1. ordered MoS₁.₅Se₀.₅ (space group P3m1), uniaxial [1-100] strain of -1.5%: MACE-MPA-0+D3(BJ) (machine-learned potential) (remark: without LO-TO splitting) highest zone-center phonon 484 cm⁻¹
2. TiSi2O6 (space group C222), -1.5% biaxial strain in the (001) plane: DFT (PBEsol) (remark: without LO-TO splitting) highest zone-center phonon 1165 cm⁻¹
3. hafnium disulfide, nanosheet: DFT (PBE) (remark: without LO-TO splitting) highest zone-center phonon 315 cm⁻¹
4. vacancy-ordered double perovskite cesium tin(IV) iodide, ε_biax = -0.75% in the (001) plane: DFT (PBEsol) (remark: without LO-TO splitting) highest zone-center phonon 158 cm⁻¹
5. WSeTe, nanosheet, isotropic in-plane strain of -1%: r2SCAN+D3(BJ) (remark: without LO-TO splitting) highest zone-center phonon 287 cm⁻¹
6. ordered GaAs₀.₅Sb₀.₅ (space group P3m1): DFT (PBEsol) (remark: without LO-TO splitting) highest zone-center phonon 249 cm⁻¹
7. BaAl₂HfO₆ (barium aluminum hafnium oxide) (space group Imm2): MACE-MPA-0+D3(BJ) (machine-learned potential) (remark: without LO-TO splitting) highest zone-center phonon 763 cm⁻¹
8. Li8TiGeO8 (space group Amm2): rigid-ion Morse (force field) (remark: without LO-TO splitting) highest zone-center phonon 863 cm⁻¹
9. InBiS2 (space group P3m1): PET-OMAD-S (machine-learned potential) (remark: without LO-TO splitting) highest zone-center phonon 308 cm⁻¹
10. chalcopyrite silver indium selenide (space group I-42d): PBE+D4 (remark: without LO-TO splitting) highest zone-center phonon 206 cm⁻¹; vs measured: highest zone-centre phonon 219 cm⁻¹ (single crystal, polarised far-infrared reflectivity at room temperature)
11. CdMgPI (space group P3m1), ε_biax = +0.5% in the (0001) plane: PBE+D3(BJ) (remark: without LO-TO splitting) highest zone-center phonon 398 cm⁻¹
12. Rb4Br3Cl (space group Im-3m): DFT (PBEsol) (remark: without LO-TO splitting) highest zone-center phonon 99 cm⁻¹
13. hexagonal boron nitride, ε_biax = -0.75% in the (0001) plane: r2SCAN+rVV10 (remark: without LO-TO splitting) highest zone-center phonon 1410 cm⁻¹; vs measured: unstrained BN (hexagonal, P63/mmc): highest zone-centre phonon 1370 cm⁻¹ (Lorentz oscillator parameters from literature infrared data)
14. MgZnPI (space group P3m1), at 4 GPa: DFT (PBEsol) (remark: without LO-TO splitting) highest zone-center phonon 439 cm⁻¹
15. ordered Mg₀.₅Zn₀.₅O (space group P3m1), applied [1-100]–[11-20] shear of +4.5%: rigid-ion Morse (force field) (remark: without LO-TO splitting) highest zone-center phonon 637 cm⁻¹
16. CuAu-ordered Ga₀.₅In₀.₅Sb (space group P-4m2): DFT (PBE) (remark: without LO-TO splitting) highest zone-center phonon 188 cm⁻¹
17. lithium bismuthide (space group P6₃/mmc): vdW-DF2 (remark: without LO-TO splitting) highest zone-center phonon 391 cm⁻¹
18. SnSi₅ (tin silicide) (space group I-4m2): GFN1-xTB (tight binding) (remark: without LO-TO splitting) highest zone-center phonon 455 cm⁻¹
19. GaAuNCl (space group R3m): PET-OMAD-S (machine-learned potential) (remark: without LO-TO splitting) highest zone-center phonon 615 cm⁻¹
20. KNbH₃ (potassium niobium hydride) (space group Pm-3m), ε_biax = -1% in the (111) plane: DFT (PBEsol) (remark: without LO-TO splitting) highest zone-center phonon 1473 cm⁻¹
21. PbGeSiN₄ (space group I2₁2₁2₁): PET-OMAD-S (machine-learned potential) (remark: without LO-TO splitting) highest zone-center phonon 862 cm⁻¹
22. MgS₂ (magnesium sulfide) (space group R-3m), applied [0001]–[1-100] shear of +1.5%: DFT (PBEsol) (remark: without LO-TO splitting) highest zone-center phonon 508 cm⁻¹
23. copper antimony diselenide (space group R3m): SevenNet-l3i5 (machine-learned potential) (remark: without LO-TO splitting) highest zone-center phonon 181 cm⁻¹; vs measured: CuSbSe2 (Pnma): highest zone-centre phonon 223.1 cm⁻¹ (film, far-infrared FTIR)
24. ordered Ge₀.₅Si₀.₅O₂ (space group Pmn2₁), applied [001]–[100] shear of +1.5%: rigid-ion Morse (force field) (remark: without LO-TO splitting) highest zone-center phonon 1003 cm⁻¹
25. diamond-cubic germanium (space group Fd-3m): Tersoff (force field) (remark: without LO-TO splitting) highest zone-center phonon 330 cm⁻¹; vs measured: highest zone-centre phonon 300.7 cm⁻¹ (diamond, single crystal, 298 K, Raman scattering)
26. B1 strontium oxide, uniaxial [001] strain of +2%: DFT (PBEsol) (remark: without LO-TO splitting) highest zone-center phonon 218 cm⁻¹; vs measured: unstrained SrO (Fm-3m): highest zone-centre phonon 227 cm⁻¹ (infrared dielectric response)
27. ZrSnSe₄ (zirconium tin selenide) (space group P-3m1), with the lattice vectors of ZrSnS₄: DFT-LDA (remark: without LO-TO splitting) highest zone-center phonon 282 cm⁻¹
28. AlB2-type scandium diboride: DFT (PBE) (remark: without LO-TO splitting) highest zone-center phonon 737 cm⁻¹
29. ordered Na₀.₅Li₀.₅NbS₃ (space group R3): DFT (PBE) (remark: without LO-TO splitting) highest zone-center phonon 443 cm⁻¹
30. ZnSiN2 (space group R3m): DFT (PBE) (remark: without LO-TO splitting) highest zone-center phonon 985 cm⁻¹
31. ordered Ta₀.₅Nb₀.₅WS₂Se₂ (space group P-6m2), ε_biax = -0.8% in the (0001) plane: PBE+D3(BJ) (remark: without LO-TO splitting) highest zone-center phonon 409 cm⁻¹
32. platinum ditelluride (space group P-3m1), +3% uniaxial deformation along [0001], cell otherwise fixed: rev-vdW-DF2 (remark: without LO-TO splitting) highest zone-center phonon 162 cm⁻¹